Calculated properties

According to rev-vdW-DF2, Al3B5As8 (Pm) (at 2 GPa) has a N(E) within ~0.4 eV of EF of 0.195 states/eV per atom.

According to DFT (LDA), trigonal As₄Ga₈NSb₃ (P3m1) has a N(E) within ~0.4 eV of EF of 0.117 states/eV per atom.

At the WC level, monoclinic PdAuAg₆In₄ intermetallic (Cm) shows a N(E) within ~0.4 eV of EF of 0.304 states/eV per atom.

According to DFT-PBE, orthorhombic hafnium molybdenum niobium oxide Hf₂MoNbO₈ (Amm2) (remark: doubtful: the run may have ended in a false, metastable or unconverged electronic or spin state) has a N(E) within ~0.4 eV of EF of 0.612 states/eV per atom and a largest on-site spin moment of 0.000 μB.

According to DFT-PBE, HfW2TiO8 (Pmmm) has a N(E) within ~0.4 eV of EF of 0.598 states/eV per atom.

According to DFT-r2SCAN, EuVO4 (I41/amd) (remark: doubtful) has a N(E) within ~0.4 eV of EF of 0.538 states/eV per atom and a spin polarization near the Fermi level of 99.47 %.

At the r2SCAN+rVV10 level, monoclinic titanium platinum nickel silicide Ti₄PtNi₃Si₄ (Pm) ((001) biaxial strain, ε = +2.4%) (remark: doubtful: the average over energy may be far from the value at the Fermi level itself, and can even change the other way) shows a N(E) within ~0.4 eV of EF of 0.496 states/eV per atom.

According to DFT-PBEsol, trigonal hafnium oxide Hf₃O (P312) has a N(E) within ~0.4 eV of EF of 0.466 states/eV per atom.

In experiments on unstrained Cr2As (P4/nmm), the ordered moment is 0.4 μB (for Cr, neutron diffraction). According to DFT (LDA), Cr2As (P4/nmm) (+2% biaxial strain in the (001) plane) has a N(E) within ~0.4 eV of EF of 1.094 states/eV per atom, a largest on-site spin moment of 1.088 μB, a strain energy of 10.73 meV/atom and a mean biaxial stress (tension positive) of 6.083 GPa.

At the LDA (VWN) level, hexagonal Zr₅Sn₃ intermetallic (P6₃/mcm) shows a N(E) within ~0.4 eV of EF of 0.639 states/eV per atom.

According to TPSS, antiperovskite Mn3ZnC (Pm-3m) (no spin) has a N(E) within ~0.4 eV of EF of 1.594 states/eV per atom.

According to SCAN, monoclinic ruthenium cobalt nickel silicide RuCoNi₂Si₈ (P2/m) ((001) biaxial strain, ε = +2.4%) has a N(E) within ~0.4 eV of EF of 0.287 states/eV per atom.

According to DFT-PBE, monoclinic tantalum tungsten titanium carbide Ta₄WTi₂C₇ (Cm) ((001) biaxial strain, ε = -0.8%) (remark: doubtful: the average over energy may be far from the value at the Fermi level itself, and can even change the other way) has a N(E) within ~0.4 eV of EF of 0.322 states/eV per atom.

At the DFT-PBEsol level, trigonal C₃Ge₃NbSi₅ (P3m1) (+3.6% equibiaxial strain in (0001), other strain components zero) shows a N(E) within ~0.4 eV of EF of 0.289 states/eV per atom.

At the DFT-PBEsol level, cubic cobalt telluride Co₃Te₄ (Fd-3m) ((001) biaxial strain, ε = +3%) shows a N(E) within ~0.4 eV of EF of 0.706 states/eV per atom and a largest on-site spin moment of 0.002 μB.

According to DFT (LDA), δ3-MoN has a N(E) within ~0.4 eV of EF of 0.410 states/eV per atom.

At the DFT (LDA) level, monoclinic scandium rhodium cobalt phosphide ScRh₃Co₃P₄ (Pm) (uniaxial strain ε = -2.4% along [010]) shows a N(E) within ~0.4 eV of EF of 0.592 states/eV per atom.

According to DFT-PBEsol, tetragonal Mn₃Cu₃ZnAl₅ intermetallic (P4mm) (uniaxial strain ε = -0.8% along [100]) has a N(E) within ~0.4 eV of EF of 0.440 states/eV per atom, a spin polarization near the Fermi level of -19.27 %, a largest on-site spin moment of 2.312 μB, a strain energy of 0.417 meV/atom and a uniaxial stress (tension positive) of -1.165 GPa.

According to DFT-r2SCAN, monoclinic cadmium zinc oxide Cd₂ZnO₃ (C2/m) has a N(E) within ~0.4 eV of EF of 0.144 states/eV per atom.

At the DFT-PBE level, orthorhombic zirconium titanium silicide ZrTi₃Si₈ (C222) ((001) biaxial strain, ε = +0.5%) shows a N(E) within ~0.4 eV of EF of 0.362 states/eV per atom, a strain energy of 0.776 meV/atom and a mean biaxial stress (tension positive) of 1.728 GPa.

At the DFT-PBE level, monoclinic calcium lanthanum niobium oxide CaLa₂NbO₆ (P2₁/c) (remark: doubtful) shows a N(E) within ~0.4 eV of EF of 0.437 states/eV per atom.

According to LAK, rhombohedral BInN₂ (R32) (remark: doubtful) has a N(E) within ~0.4 eV of EF of 0.113 states/eV per atom.

According to PBE+D3(BJ), trigonal Mo₂Nb₂S₅Se₃ (P3m1) ((0001) biaxial strain, ε = +1.6%) (remark: doubtful) has a N(E) within ~0.4 eV of EF of 0.381 states/eV per atom.

At the DFT-r2SCAN level, trigonal C₈Mo₃Si₅ (P3m1) shows a N(E) within ~0.4 eV of EF of 0.378 states/eV per atom.